MnFeAl4 (P4/mmm) was studied in DFT (PBEsol), where its mean atomic volume equals 12.7 Å^3/atom.
tetragonal BaO2 (I4/mmm) was studied in PET-OMat-S (machine-learned potential), where its mean atomic volume equals 17.3 Å^3/atom. Experiment gives BaO2 (I4/mmm) a volume of 16.33 Å³/atom (diffraction).
Within r2SCAN meta-GGA, YZrGe (P4/nmm) is found to have a mean atomic volume of 23.2 Å^3/atom.
ZrTeHBr (R3m) was studied in vdW-DF3-opt1, where its mean atomic volume equals 20.7 Å^3/atom.
LaTiN2 (P4/mmm) was studied in r2SCAN+SOC, where its mean atomic volume equals 14.5 Å^3/atom.
Within r2SCAN meta-GGA, Ta3ZrTi2N6 (P4/mmm) is found to have a mean atomic volume of 10.5 Å^3/atom.
AuBiS2 (R-3m) (biaxial ε∥ = +1.5%, (0001) plane) was studied in HSE06 hybrid DFT, where its mean atomic volume equals 29.3 Å^3/atom.
L12 VRh3 (ε_[001] = +2.4%, uniaxial) was studied in r2SCAN meta-GGA, where its mean atomic volume equals 13.6 Å^3/atom. As measured, unstrained VRh3 (Pm-3m) has a volume of 13.55 Å³/atom (diffraction).